Computed values

formula & symmetry & expt. & functional & remark & bulk modulus [GPa] \\
\hline
CuPt5Co4 & Cm & - & EAM (force field) & - & 201 \\
Pb3SnSe2Te2 & Cm & - & PET-OMat-S (machine-learned potential) & - & 34 \\
Co8Fe4SiGe3 & Pm-3m & - & PET-OMat-S (machine-learned potential) & - & 174 \\
Ga3Al3Sr4 & Amm2 & - & r2SCAN & - & 38 \\
IrCo5V6 & Immm & - & PET-OMat-S (machine-learned potential) & - & 191 \\
LiMnPt2Sn2 & P-4m2 & - & r2SCAN & - & 99 \\
BiCu6SbTe8 & Amm2 & - & MACE-MPA-0 (machine-learned potential) & - & 42 \\
PdSrAs & Cmcm & - & r2SCAN & - & 71 \\
AuCu3 & Pmmm & AuCu3 (Pm-3m): bulk modulus 152 GPa & PET-OMat-S (machine-learned potential) & - & 141 \\
AgNa4I5 & R-3m & - & PET-OMat-S (machine-learned potential) & - & 17 \\
Zr4Cr2Ti5Mn & Amm2 & - & PBEsol & - & 129 \\
BiMgBaF & P4/nmm & - & PET-MAD-S 1.6 (machine-learned potential) & - & 37 \\
Ti4Hf3N7 & I4mm & - & PET-OMat-S (machine-learned potential) & - & 255 \\
Zn3HgSe3Te & Pm & - & PET-MAD-S 1.6 (machine-learned potential) & - & 52 \\
Na2LaYTeS3 & Pm & - & PET-OMat-S (machine-learned potential) & - & 34 \\
Ti4C3Bi & P6_3/mmc & - & GFN1-xTB (tight binding) & - & 168 \\
WTa5As6 & Amm2 & - & PET-OMAD-S (machine-learned potential) & - & 177 \\
CuAg9 & P4/mmm & - & PET-OMAD-S (machine-learned potential) & - & 117 \\
MoLi3O3F3 & R3 & - & PBEsol & - & 63 \\
Mg2SeS & P-4m2 & - & HSE06 & doubtful: the differences between the cells may be largely numerical noise or rounding & 52 \\
In8CuCoPd2 & I4/mmm & - & HSE12s & - & 82 \\
TaNi2Zn & P4/mmm & - & HSE06 & - & 181 \\
Zn3Pd4Mg & P4/mmm & - & PBEsol & - & 149 \\
Ni4Cu2Pt & P-1 & - & PET-OMat-S (machine-learned potential) & - & 188 \\